Computed values

La6SnZn5 in Cmmm, no. 65; DFT-r2SCAN; hyperbolic bandwidth: 0.00 eV; mean imaginary dielectric constant ε₂ due to interband transitions at wavelengths of 800 to 2500 nm: 34
As2Mn2Sr in I4/mmm, no. 139; DFT-r2SCAN; Pugh ratio (K/G): 2.31; P-wave velocity VP: 3.91 km/s; transverse sound velocity: 2.05 km/s; Debye velocity: 2.29 km/s; characteristic Debye temperature Θ: 244 K; theoretical minimum κL: 0.57 W/m·K; vs experiment: As2Mn2Sr (trigonal CaAl2Si2-type, P-3m1): Debye temperature = 303 K (single crystal, calorimetric, heat capacity)
MnIr3Al2 in P4/mmm; DFT-r2SCAN; Vzz at the Mn nucleus: 0.91 ×10²¹ V/m²; ηQ(Mn): 0.00; abs(CQ) for Mn: 7.30 MHz; maximum manganese nuclear quadrupole resonance (NQR) frequency: 2.19 MHz; Vzz at the Al nucleus: -0.17 ×10²¹ V/m²; ηQ(Al): 0.00
MoNi3Pt2 in C2/m, no. 12; DFT-r2SCAN; mean atomic volume: 13 Å3/atom
Ca2GaPd in P21/m, no. 11; DFT-r2SCAN; E_f: -0.6 eV/atom
Co2CuSe4 in C2/m, no. 12; DFT-r2SCAN; NN Co–Se separation: 2.35 Å; NN Cu–Se separation: 2.51 Å
K2CuHgF6 in I4/m; r2SCAN shifted to the HSE06 gap; n⊥c (λ = 589 nm): 1.58; refractive index along the c axis at 589 nm: 1.67
YbAu4 in I4/m; DFT-r2SCAN; magnetic moment: 0.0 μ_B/atom